NaLiNb2O6 in R3
functional: HSE06
theoretical band gap: 5.55 eV

anosovite-type Ta$_3$N$_5$
functional: LDA
theoretical band gap: 1.12 eV

SbPbAsO$_6$ in P312, no. 149
functional: HSE06@PBE
theoretical band gap: 3.45 eV

Sr$_2$HfO$_4$ in Pbam, no. 55, (010) facet, 10.3 Å thin film
functional: PBE
theoretical band gap: 2.82 eV

hexagonal La2O3 in P-3m1, (0001) surface, 12.1 Å film
functional: HSE06@PBE
theoretical band gap: 5.61 eV
experiment: bulk La2O3 (P-3m1): band gap = 5.5 eV

rock-salt CsCl in Fm$\bar{3}$m, no. 225, (110) facet, 4.9 Å thin film
functional: PBEsol+D3(BJ)
theoretical band gap: 4.39 eV
experiment: bulk CsCl (Pm-3m): band gap = 8.1 eV

Mo2S3Se in C2/m
functional: PBE0@PBE
theoretical band gap: 1.84 eV
experiment: Mo2S3Se (alloy, P63/mmc): optical gap = 1.79 eV (1 layer, photoluminescence)

In$_2$BP$_3$ in Imm2, no. 44
functional: LDA
theoretical band gap: 0.17 eV

Bi$_4$Sb$_2$Te$_9$ in C2/m, no. 12, sheet, 1L
functional: PBE+D3(BJ)
theoretical band gap: 0.85 eV

HfWO$_5$ in Pm, no. 6
functional: vdW-DF-cx
theoretical band gap: 0.70 eV

Ta$_2$MoCo in Fm$\bar{3}$m, no. 225, (110) facet, 6.6 Å thin film
functional: PBEsol
theoretical band gap: 0.00 eV

ordered Sn$_{0.75}$Si$_{0.25}$O$_2$ in Immm, no. 71
functional: PBEsol
theoretical band gap: 1.50 eV